DFT results

| crystal | space group | case | expt. | method | remark | result |
|---|---|---|---|---|---|---|
| Li₂TeI₆ | - | Se_Te center in a sheet, site fraction 1/7 | - | hybrid DFT (HSE06) | - | electron affinity 4.30 eV |
| tetragonal Zn₂Au₂Sr(1 0 0) surface | I4/mmm | 4.2 Å thin film | - | DFT (r2SCAN) | - | surface energy 0.87 J/m² |
| MnMg₂Cl₆ | - | sheet | - | DFT (r2SCAN) | - | electron affinity 3.76 eV |
| monoclinic CdCu₂SiSe₃Te | Cm | - | - | DFT-PBEsol | - | bulk modulus 66 GPa |
| tetragonal CuAg₅(1 1 0) surface | P4/mmm | 8.1 Å thin film | - | DFT (r2SCAN) | - | theoretical band gap 0.00 eV |
| Au3Cu13 | Amm2 | Ag substituting for Au (next to 2 Au and 10 Cu), 1 in 6 | - | DFT (r2SCAN) | - | density of states within about 0.4 eV of the Fermi level 0.281 states/eV per atom |
| Sr3Cu4As4 | P-3m1 | Ba substituting for Sr (site 2 of 2), 1 in 9 | - | DFT-PBEsol | - | density of states within about 0.4 eV of the Fermi level 0.369 states/eV per atom |
| monoclinic Zn₈Cd₂Se₇STe₂ | C2 | - | - | Stillinger-Weber (force field) | - | bulk modulus 68 GPa |
| orthorhombic Hg₃STe₂(1 0 0) surface | Imm2 | 6.7 Å thin film | - | optPBE-vdW | - | theoretical band gap 0.67 eV |
| orthorhombic Rh₂Sb(1 0 0) surface | Pnma | 11.4 Å thin film | - | hybrid DFT (HSE06) | - | work function 4.46 eV |
| Ag4TeO4S | P213 | Mn substituting for Ag (6-fold site), 1 in 16 | - | DFT (r2SCAN) | - | lattice constant a 8.770 Å; mean distance from the doped site to its nearest neighbour 2.064 Å; change in volume per atom 1.041 % |
| ZrAg5 | C2/m | Au substituting for Ag (next to 12 Ag), 1 in 30 | - | r²SCAN+SOC | doubtful: it includes the strain energy of another functional's geometry | substitution energy -0.15 eV |
| Sr7Bi3O2 | I4/mmm | neutral O vacancy, 24-atom cell, from the pure elements | - | DFT (r2SCAN) | - | formation energy 6.66 eV |
| tetragonal Al₃GaSc₂N₆ | P4mm | - | - | DFT (LDA) | - | theoretical widest gap near the Fermi level 0.592 eV; theoretical gap between filled and empty levels 0.592 eV |
| HfZrTa2Se8 | C2/m | sheet, 2 layers | - | rVV10 | - | work function 5.06 eV |
| chalcopyrite CdGeAs₂ | - | Pb_Cd center, site fraction 1/8 | - | PET-MAD-S 1.6 (machine-learned potential) | - | substitution energy 1.30 eV |
| tetragonal AuFrCl₃ | I4/mmm | Zn_Au center (4-fold site), site fraction 1/8 | - | DFT-PBEsol | doubtful | net spin moment of the cell 0.495 μB; largest spin moment on one atom 0.079 μB |
| MoFeCo3 | P1 | - | - | DFT (r2SCAN) | - | magnetic moment 1.46 μB per atom |
| rhombohedral FeV₃Nb₂ | R-3m | Co_Fe center, site fraction 1/4 | - | hybrid DFT (HSE06) | - | density of states within about 0.4 eV of the Fermi level 0.612 states/eV per atom |
| Cs2PbTe2 | C2/c | Ag substituting for Pb, 1 in 6 | - | DFT-PBEsol | - | net spin moment of the cell 0.979 μB; largest spin moment on one atom 0.059 μB |
| Cs2HgSnTe4 | I-42m | - | - | PET-OMat-S (machine-learned potential) | without LO-TO splitting | highest zone-center phonon 180 cm⁻¹ |
| InGa4N5 | Imm2 | Si substituting for N (next to 2 Ga and 2 In), 1 in 15 | InGa4N5 (alloy, P63mc): band gap 2.66 eV (film, 45 nm, band-edge photoluminescence peak) | hybrid DFT (HSE06) | - | theoretical widest gap near the Fermi level 0.622 eV; theoretical gap between filled and empty levels 0.622 eV; net spin moment of the cell 1 μB; largest spin moment on one atom 0.234 μB |
| monoclinic Sc₆O₄N | C2 | - | - | hybrid DFT (HSE06) | - | volume 12.1 Å³ per atom |
| InGa2As3 | C2221 | Pb substituting for In, 1 in 4 | - | hybrid DFT (HSE06) | - | theoretical gap between filled and empty levels 0.000 eV |
| hexagonal Ag₆LaBa₂(10-10) surface | P6/mmm | 21.6 Å thin film | - | AM05 | doubtful | density of states within about 0.2 eV of the Fermi level 0.591 states/eV per atom |
| MgAu2AgAl2 | P-3m1 | (10-10) surface, 11.6 Å film | - | DFT-PBEsol | doubtful | density of states within about 0.2 eV of the Fermi level 0.300 states/eV per atom |
| monoclinic Cd₅S₂Se₃ | C2 | - | - | DFT (r2SCAN) | - | theoretical widest gap near the Fermi level 1.206 eV; theoretical gap between filled and empty levels 1.206 eV |
| tetragonal In₂TeS₄(1 0 0) surface | I4/m | 3.6 Å thin film | - | hybrid DFT (HSE06) | doubtful: the run may have ended in a false, metastable or unconverged electronic or spin state | work function 6.66 eV |
| tetragonal Ti₂HfGe₂(1 0 1) surface | P4/mbm | 12.2 Å thin film | - | hybrid DFT (HSE06) | - | theoretical band gap 0.00 eV |
| orthorhombic CaVO3 | Pnma | (100) surface, 10.6 Å film | - | DFT (r2SCAN) | - | density of states within about 0.4 eV of the Fermi level 0.199 states/eV per atom; spin polarisation near the Fermi level 95.47 %; largest spin moment on one atom 1.244 μB |
| orthorhombic CdTlBr₃(0 0 1) surface | Pnma | 7.6 Å thin film | - | HISS | - | ionization energy 7.37 eV |
| orthorhombic CuScSrTe₃(1 1 0) surface | Cmcm | 4.0 Å thin film | - | hybrid DFT (HSE06) | - | mean distance to the nearest neighbour 2.689 Å; distance between the film's outermost nuclei 2.810 Å; shortest distance between two atoms 2.530 Å |